Calculated properties

We ran DFT-PBE on B2 AuCd and found that its volume is 19.4 Å³/atom. In the lab, it shows a volume of 18.30 Å³/atom (diffraction).
We ran GFN1-xTB (tight binding) on bct elemental tin (I4/mmm, no. 139) (-2.4% uniaxial strain along [100]) and found that its volume is 19.9 Å³/atom. As measured, unstrained Sn (I4/mmm) has a volume of 29.51 Å³/atom (diffraction).
When rock-salt BaO (Fm-3m) is calculated with DFT-PBE, the volume is 21.6 Å³/atom.
When PtGe3Se3Te (P4/mmm, no. 123) is calculated with MACE-MPA-0 (machine-learned potential), the volume is 22.3 Å³/atom.